Computed values

Formula, Symmetry, Case, experiment, Functional, Result
EuZrC4, C2/m, -, -, DFT-PBEsol, formation energy -0.10 eV/atom
tungsten telluride (WTe₂), -, sheet, -, r²SCAN+SOC, ionization potential 4.56 eV
B2 CuZr, -, +1% uniaxial strain along [110], -, DFT (LDA), "density of states within about 0.2 eV of the Fermi level 1.277 states/eV per atom; mean Fermi velocity 3.233 10⁵ m/s; energy relative to the unstrained cell 0.319 meV/atom; uniaxial stress, positive in tension 0.761 GPa"
Ge₉Si, I4̄m2, +3.6% shear strain between [001] and [100], -, PBE+D3, energy relative to the unstrained cell 5.353 meV/atom; shear stress 2.035 GPa
wurtzite ZnSe, -, -, "ZnSe (F-43m): bulk modulus = 59 GPa (polycrystal, 298 K)", DFT-PBEsol, bulk modulus 65 GPa
In₁₂P₆BiSb₄As, Cm, -, -, DFT-PBEsol, formation energy -0.08 eV/atom
rock-salt TaC, -, -1.5% uniaxial strain along [111], -, LAK, density of states at the Fermi level 0.295 states/eV per atom; mean Fermi velocity 10.41 10⁵ m/s
BiFeO3, R3m, -, "BiFeO3 (perovskite): saturation moment per atom = 0.01 μB (in a saturating field, 5 K, weak ferromagnetism of canted antiferromagnet, epitaxial film, SQUID magnetometry)", DFT-PBE, magnetic moment 0.66 μB/atom
Al₄As₃P, P4̄3m, -, -, DFT-r2SCAN, volume 22.2 Å³/atom
strontium titanium niobium oxide (Sr₂TiNbO₆), P4/mmm, -, -, RPBE, density of states within about 0.2 eV of the Fermi level 0.225 states/eV per atom
CdZnO2, P3m1, -, -, MACE-MPA-0 (machine-learned potential), volume 14.6 Å³/atom
Al₅P₃As₂, R3m, -, -, PET-MAD-S 1.6 (machine-learned potential), lowest optical phonon at the zone centre (negative if imaginary) 61.62 cm⁻¹
intermetallic Zr₂Ni, I4/mcm, -, -, PW91, density of states within about 0.2 eV of the Fermi level 1.086 states/eV per atom
SMoO₆, P4/mmm, at 5 GPa, SMoO6 (C2/c) at ambient pressure: volume = 14.02 Å³/atom (diffraction), DFT-PBEsol, volume 11.5 Å³/atom
cobalt nickel silicide (CoNi₄Si₁₀), C2/m, -0.5% biaxial strain in the (001) plane, -, DFT-PBE, "density of states within about 0.4 eV of the Fermi level 0.231 states/eV per atom; energy relative to the unstrained cell 0.490 meV/atom; mean in-plane stress, positive in tension -1.041 GPa"
SnSi₃C₂Ge₂, Amm2, at 6 GPa, -, SCAN, volume 15.6 Å³/atom
TiVSiGe, Pm, +1.6% biaxial strain in the (010) plane, -, DFT-PBEsol, longest distance from Ge to its first shell of neighbours 3.037 Å; strain normal to the (010) plane -1.645 %
Ni₄GeSi₃, R3, -, -, DFT-PBEsol, density of states within about 0.2 eV of the Fermi level 0.368 states/eV per atom
lead tin titanium oxide (Pb₂SnTiO₆), I4mm, -, -, PBEsol+U, volume 13.0 Å³/atom
ScInN2, R-3m, -, -, PET-OMat-S (machine-learned potential), elastic constant C44 74.37 GPa
AlPN₂, P3m1, on the lattice of AlBN2, -, PBE+D3(BJ), mean distance to the nearest neighbour 1.765 Å; mean distance from the P site to its 3 nearest neighbours 1.830 Å
Hf3Ti2MoN6, Pm, "-2.4% biaxial strain in the (010) plane, other dimensions held", -, MACE-MPA-0 (machine-learned potential), "energy relative to the unstrained cell 23.41 meV/atom; mean in-plane stress, positive in tension -15.61 GPa"
antifluorite Mg₂Pb, -, -, "volume = 26.38 Å³/atom (293 K, diffraction)", DFT-r2SCAN, volume 26.5 Å³/atom
Au₂ClI, P4mm, -, -, r²SCAN+D4, formation energy -0.02 eV/atom
WSeTe, -, "sheet, +1% uniaxial strain along a shortest lattice vector, other dimensions held", -, DFT-PBE, ionization potential 4.80 eV
cobalt fluoride (CoF₂), P4₂/mnm, "+1.6% biaxial strain in the (001) plane, other dimensions held", -, SevenNet-l3i5 (machine-learned potential), lowest optical phonon at the zone centre (negative if imaginary) 78.53 cm⁻¹
MgZn₃S₂Se₂, P3m1, at 4 GPa, -, PBE+D3(BJ), volume 20.6 Å³/atom
zinc-blende SiGe, F-43m, -, -, MACE-MPA-0 (machine-learned potential), bulk modulus 75 GPa
yttrium gallium aluminum nitride (Y₂GaAlN₄), P3m1, -, -, DFT-PBE, formation energy -0.99 eV/atom
rutile SnO₂, P4₂/mnm, +1.5% biaxial strain in the (110) plane, unstrained SnO2 (P42/mnm): band gap = 3.64 eV, GW (G0W0@PBE), computed band gap 2.11 eV
barium strontium titanium oxide (BaSrTi₂O₆), Fm3̄m, +0.75% biaxial strain in the (001) plane, "BaSrTi2O6 (alloy, Pm-3m): smallest direct gap = 3.96 eV (film, optical transmittance)", GLLB-SC, computed smallest direct gap 3.755 eV
Si₅C₃Ge₂, I4̄m2, +3% biaxial strain in the (001) plane, -, DFT-r2SCAN, lattice constant a 3.461 Å; lattice constant c 24.06 Å; density 3.707 g/cm³; mean distance to the nearest neighbour 2.057 Å; shortest distance from Ge to its first shell of neighbours 2.294 Å; longest distance from Ge to its first shell of neighbours 2.295 Å